Calculated properties

wurtzite ZnO [P63mc], at 8 GPa | GLLB-SC | electron effective mass 0.24 electron masses; vs measured: ZnO (P63mc) at ambient pressure: electron mass 0.24 mₑ